When δ′-NbN [P6<sub>3</sub>/mmc, hexagonal] ((0001)-plane biaxial strain: -1%) is calculated with GGA-PBEsol (remark: without LO-TO splitting), the highest-frequency Γ mode without LO–TO splitting is 672 1/cm.
We ran GGA-PBE on alpha-Zr [P63/mmc] (at 4.5 GPa) and found that its cell volume per atom is 22.3 Å3/atom. When Zr (P63/mmc) at ambient pressure is measured, the volume is 23.28 Å³/atom (diffraction).
When Sc<sub>3</sub>YN [Pm-3m, cubic] is calculated with PET-MAD-S 1.6 (machine-learned potential), the elastic constant C<sub>11</sub> is 74.04 GPa, the elastic constant C<sub>12</sub> is 76.11 GPa and the elastic constant C<sub>44</sub> is 52.98 GPa.
We ran PET-OMAD-S (machine-learned potential) on rock-salt CaO [Fm-3m] (at 12 GPa) (remark: without LO-TO splitting) and found that its highest-frequency Γ mode without LO–TO splitting is 331 1/cm. When CaO (Fm-3m) at ambient pressure is measured, the highest zone-centre phonon is 311 cm⁻¹.
We ran r²SCAN on BaCu<sub>2</sub>Se<sub>2</sub> [I4/mmm, tetragonal] ((001)-plane biaxial strain: -1.5%) and found that its computed E<sub>g</sub> is 0.66 eV. In the lab, unstrained BaCu2Se2 (Pnma) shows a band gap of 1.63 eV (diffuse reflectance).
We ran GGA-PBEsol on KZnSb [P-6m2, hexagonal] ((0001)-plane biaxial strain: +4.5%) (remark: without LO-TO splitting) and found that its highest-frequency Γ mode without LO–TO splitting is 162 1/cm.
We ran GGA-PBEsol on TiWRhCu [P4mm, tetragonal] and found that its formation enthalpy is -0.15 eV per atom.
We ran DFT-LDA on ZrZn [Pm-3m] and found that its computed E<sub>g</sub> is 0.00 eV.
When B2 IrAl ((001)-plane biaxial strain: -0.5%) is calculated with r²SCAN, the E(ε) − E(0) is 1.028 meV per atom and the average in-plane normal stress (+ tensile, − compressive) is -2.132 GPa.
We ran optB88-vdW on wurtzite ZnTe [P6<sub>3</sub>mc, hexagonal] and found that its bulk elastic modulus is 47 GPa. In the lab, ZnTe (zincblende, F-43m) shows a bulk modulus of 51 GPa.
We ran PET-OMAD-S (machine-learned potential) on LiF (+1.5% uniaxial deformation along [001], cell otherwise fixed) and found that its E(ε) − E(0) is 0.713 meV per atom and its tension-positive uniaxial stress is 1.799 GPa.
When CaGe<sub>2</sub> [I4/mmm, tetragonal] is calculated with GGA-PBEsol (remark: doubtful: the cell is unstable against strain in DFT), the elastic constant C<sub>11</sub> is 53.49 GPa, the elastic constant C<sub>12</sub> is 30.19 GPa, the elastic constant C<sub>13</sub> is 10.42 GPa, the elastic constant C<sub>33</sub> is 169.8 GPa and the elastic constant C<sub>44</sub> is -21.50 GPa.
We ran GW (G0W0 from PBE) on GaAl<sub>2</sub>N<sub>3</sub> [P-3m1, trigonal] and found that its computed E<sub>g</sub> is 4.26 eV. Experiment gives GaAl2N3 (alloy, P63mc) a band gap of 4.87 eV (film, optical transmittance and reflectance).
When zinc-blende CdTe [F-43m] (+1% biaxial strain in the (001) plane) is calculated with GGA-PBE, the cell volume per atom is 36.5 Å3/atom. As measured, unstrained CdTe (F-43m) has a volume of 34.01 Å³/atom (diffraction).
When SrCa3 [Pm-3m] is calculated with GGA-PBE, the cell volume per atom is 45.2 Å3/atom.
We ran GGA-PBEsol on LiMgPdCd [F-43m, cubic] and found that its elastic constant C<sub>44</sub> is 52.87 GPa and its Poisson's ratio (Hill) is 0.340.
When YScGaN<sub>3</sub> [P3m1, trigonal] is calculated with GGA-PBEsol, the minimum optical phonon frequency ω<sub>min</sub> at the Γ point (imaginary modes negative) is 93.50 1/cm, the ε<sub>∞</sub> (isotropic average) is 9.849, the average κ<sub>L</sub> at 300 K is 5.253 W m-1 K-1, the lattice thermal conductivity perpendicular to the c axis at 300 K is 5.814 W m-1 K-1, the lattice thermal conductivity κ<sub>L</sub> along c at 300 K is 4.130 W m-1 K-1 and the average lattice thermal conductivity of the isotopically pure crystal at 300 K is 5.263 W m-1 K-1.
We ran GGA-PBEsol on GaAl<sub>2</sub>P<sub>2</sub>Sb [P3m1, trigonal] (+1% uniaxial deformation along [0001]) (remark: without LO-TO splitting) and found that its highest-frequency Γ mode without LO–TO splitting is 406 1/cm.
When TaGa<sub>3</sub> [Pm-3m, cubic] is calculated with DFT-LDA (remark: doubtful), the mean Fermi velocity ⟨v<sub>F</sub>⟩ is 5.141 10⁵ m/s.
When wurtzite SiGe [P6<sub>3</sub>mc, hexagonal] ((0001)-plane biaxial strain: +3.6%) is calculated with SevenNet-l3i5 (machine-learned potential), the E(ε) − E(0) is 24.84 meV per atom and the average in-plane normal stress (+ tensile, − compressive) is 4.684 GPa.
When NbTiMo2 [Cmmm] is calculated with PET-OMAD-S (machine-learned potential), the bulk elastic modulus is 185 GPa.
We ran HSE on Ca<sub>2</sub>NCl [R-3m, rhombohedral] and found that its computed E<sub>g</sub> is 3.50 eV.
We ran GGA-PBEsol on PtRu<sub>3</sub> [P-6m2, hexagonal] and found that its phonon contribution to the basal-plane electrical resistivity at 300 K is 8.444 μΩ-cm, its phonon-limited electrical resistivity ρ<sub>c</sub> at 300 K is 16.30 μΩ-cm, its λ<sub>ep</sub> is 0.381 and its electronic mean free path ℓ at 300 K is 6.891 nm.
When AlBAs<sub>2</sub> [R3m, rhombohedral] is calculated with PBEsol+D3(BJ), the computed E<sub>g</sub> is 0.25 eV.
When rock-salt HfN [Fm-3m] (at 12 GPa) is calculated with GGA-PBEsol, the mean density of states in a window of roughly ±0.2 eV centred on E<sub>F</sub> is 0.285 states/eV per atom, the mean Fermi velocity ⟨v<sub>F</sub>⟩ is 11.44 10⁵ m/s, the Hill shear modulus is 191.0 GPa, the Hill-averaged Young's modulus is 483.7 GPa, the elastic constant C<sub>11</sub> is 777.3 GPa and the elastic constant C<sub>12</sub> is 128.4 GPa. Experimentally, HfN (Fm-3m) at ambient pressure has a C11 of 679 GPa (295 K, neutron scattering). Experimentally, HfN (NaCl type, Fm-3m) at ambient pressure has a Young's modulus of 464 GPa. Experimentally, HfN (cubic, Fm-3m) at ambient pressure has a shear modulus of 202 GPa. Experimentally, HfN (rock salt, Fm-3m) at ambient pressure has a C12 of 119 GPa.
We ran AM05 on Na<sub>2</sub>F [P-3m1, trigonal] and found that its computed E<sub>g</sub> is 0.00 eV.
We ran GGA-PBE on B2 ScAg [Pm-3m] (+3% uniaxial strain along [001]) and found that its cell volume per atom is 20.4 Å3/atom. When unstrained ScAg (Pm-3m) is measured, the volume is 19.86 Å³/atom (diffraction).
We ran DFT-LDA on Heusler TiNi2Ga [Fm-3m] and found that its elastic constant C<sub>44</sub> is 106.2 GPa, its Poisson's ratio (Hill) is 0.367, its polycrystalline P-wave velocity is 5.903 km s⁻¹, its v<sub>t</sub> (polycrystal) is 2.706 km s⁻¹ and its θ<sub>D</sub> from the mean sound velocity is 397.5 K.
When InAlP2 [P-4m2] is calculated with GGA-PBEsol, the electron effective mass m* is 0.25 m0.
When LaCd<sub>2</sub>Ge<sub>2</sub> [P-3m1, trigonal] is calculated with PBE+D3(BJ), the mean density of states in a window of roughly ±0.2 eV centred on E<sub>F</sub> is 0.467 states/eV per atom.
When zincblende CuBr is calculated with B3LYP, the computed E<sub>g</sub> is 1.88 eV. In experiments on it, the band gap is 2.94 eV (cubic, 300 K, direct).
When cubic SrF<sub>2</sub> [Fm-3m, cubic] ((110)-plane biaxial strain: +0.75%) is calculated with GGA-PBEsol, the E(ε) − E(0) is 0.444 meV per atom and the average in-plane normal stress (+ tensile, − compressive) is 0.910 GPa.